Calculated properties

r²SCAN+rVV10 gives tetragonal actinium technetium germanide (AcTcGe) (P4/nmm, no. 129) a formation energy from the elements of -0.45 eV atom⁻¹.
r²SCAN, with faces that a learned potential relaxed and DFT didn't predicts that beta-BaZrF6 has a 5 nm particle formation energy from slabs optimized with a machine learning potential rather than DFT of -4.104 eV atom⁻¹.
the study of a defect (r²SCAN, against HSE06's band edges) predicts that a Sb dopant on a Te site in chalcopyrite LiAlTe2 has a formation energy of the defect with the Fermi level at mid-gap, under growth conditions that favour it of 0.98 eV.
PET-MAD, harmonic (on a structure that the potential relaxed and DFT didn't) gives monoclinic rubidium bismuth fluoride (RbBiF4) (P21/m, no. 11) a frequency of the softest zone-centre optic mode with a machine-learning interatomic potential (negative when imaginary) of -45 cm^-1, a highest Γ-point phonon frequency without LO-TO splitting (machine-learning potential) of 415 cm^-1, a lowest cell-doubling zone-boundary phonon frequency (MLIP, imaginary modes shown as negative) of -42 cm^-1, a wavenumber of the largest imaginary mode from a machine-learned force field (written as negative, 0 if absent) of -45 cm^-1 and a highest phonon wavenumber calculated with a machine-learning force field of 446 cm^-1.
r²SCAN+rVV10 predicts that rhombohedral tin telluride (Sn3Te4) (R-3m, no. 166) has a cell volume per atom of 31.9 Å³/atom.
Our DFT code (r²SCAN) gives Au on H-terminated 1-atomic-layer Si on GaAs(110) a Schottky barrier height for electrons of 0.871 eV.
B3LYP-D3(BJ) energies with OrbMol vibrations in transition-state theory gives BDMADMS at a process temperature of 280 °C a log10 of the oxide selectivity of 8.78.
r²SCAN gives NaLa (P4/nmm) an elongation of the Wulff shape of 1, a particle flatness (Wulff model) of 2.45, a percentage of total facet area from the dominant form in the equilibrium morphology of 53 %, a weighted surface energy of the Wulff shape of 0.33 J m-2, a Wulff crystal sphericity of 0.79 and an area fraction of {0001} facets in the Wulff shape of 53 %.
r²SCAN predicts that cubic B4AsP3 (P-43m, no. 215) has a ρ of 3.61 g/cm3, an E_hull (compound itself excluded from the hull) of 19 meV per atom and a cohesive energy per atom of 5.10 eV atom⁻¹.
r²SCAN gives trigonal magnesium zirconium nitride (MgZrN2) (P3m1, no. 156) a magnetization M of 0.00 μB per atom.
HSE06 predicts that Tl2U2O7 (Imma) has a calculated energy band gap of 3.40 eV.
r²SCAN+rVV10 gives a (11-21)-oriented surface of hexagonal iridium boride (IrB) (P-6m2, no. 187) a surface energy per unit area of 2.31 J m-2.
PBE gives a (011)-oriented surface of orthorhombic MgCd intermetallic (Pmma, no. 51) a surface energy per unit area of 0.56 J m-2.
r²SCAN+rVV10 gives a (20-1)-oriented monoclinic ZrTeSe surface (C2/m, no. 12) a surface energy per unit area of 0.25 J m-2.
PBE predicts that cuprostibite (Cu2Sb) has a calculated energy band gap of 0.00 eV. Experiment gives it a band gap of 0 eV (a metal, no gap).
VASP (PBEsol) gives MoTe2 doped to 10^15.8 cm⁻³ with antimony and grown at 800 °C with the anion chemical potential a fraction 0 of the way from the anion-poor to the anion-rich limit a log₁₀ of the hole density in cm⁻³ of 15.78 and a solute supersaturation Δμ of -0.927 eV.
r²SCAN+rVV10 gives tetragonal Hf2Ag intermetallic (I4/mmm, no. 139) a magnetization M of 0.00 μB per atom.
r²SCAN+rVV10 gives trigonal strontium aluminum germanide (SrAl2Ge2) (P-3m1, no. 164) a magnetization M of 0.00 μB per atom.
HSE06+D3 gives AgCuAl2Te4 (P-4m2) a formation energy from the elements of -0.38 eV atom⁻¹.
r²SCAN predicts that tetragonal Ce2AsN2 (I4/mmm, no. 139) has a ρ of 6.53 g/cm3, a cohesive energy per atom of 5.52 eV atom⁻¹ and a density of states at the Fermi level of 0.253 per eV per atom.
BEEF-vdW predicts that Re2Pd2Ag (P-3m1) has a cell volume per atom of 15.8 Å³/atom.
r²SCAN predicts that Si: the Si(001) surface with 1 Ge, 4 O and 1 H added, and 1 Si removed, structure 9bde16 has an energy change from the start of -1.31 eV.
PET-MAD, by classical dynamics predicts that ScZrF7 (P21212) (element: F, temperature: 800, vacancies: 0) (remark: an upper limit, from simulated cells that differ widely) has a log10 of the F tracer diffusivity (or its upper bound) at 800 K in the defect-free crystal from universal MLIP molecular dynamics of -5.79 cm²/s and a universal-MLIP MD log₁₀(σ) for F ion conduction in the defect-free lattice at T = 800 K (value or upper bound) of -0.85 S/cm.
r²SCAN, of the electrons alone, at long wavelengths predicts that M'-LuTaO4 (P2/c) has a refraction index of 2.099 and an optical birefringence of 0.082.
PET-MAD, on a structure that it relaxed and DFT didn't gives a (210)-oriented surface of orthorhombic molybdenum nickel silicide (MoNiSi) (Pnma, no. 62) a MLIP adsorption energy E_ads of C at the MLIP-relaxed geometry of 1.83 eV, a MLIP adsorption energy E_ads of O at the MLIP-relaxed geometry of -0.89 eV and a difference in adsorption energies Ead(C) − Ead(O) predicted by an ML potential on its own relaxed structures of 2.72 eV.
PBE0 predicts that hexagonal rubidium scandium oxide (RbScO2) (P63/mmc, no. 194) has an electronic band gap at the PBE0 level of 5.84 eV.
Our DFT code (r²SCAN) gives a negatively charged NV defect in diamond subjected to a strain ε = (−0.8%, −0.8%, −0.4%) a no-phonon line energy of 2.099 eV, a HR parameter S of 2.68, a radiative decay lifetime of 21.1 ns and a z-axis Stark dipole moment of 2.69 D.
r²SCAN predicts that YWO4Cl (C2/m) has a cell volume per atom of 17.4 Å³/atom.
r²SCAN+rVV10 predicts that orthorhombic cesium platinum gold phosphide (Cs2Pt4AuP2) (Cmmm, no. 65) has a magnetization M of 0.00 μB per atom.
r²SCAN+rVV10 predicts that tetragonal lanthanum ruthenium gallium boride (LaRu2Ga2B) (P4/mmm, no. 123) has a cell volume per atom of 16.4 Å³/atom.
r²SCAN predicts that tetragonal BiAsO4 (I41/amd, no. 141) has a magnetization M of 0.00 μB per atom.
r²SCAN+U+rVV10 predicts that tetragonal Ca2FeO3Cl (P4/nmm, no. 129) has a formation energy from the elements of -2.65 eV atom⁻¹.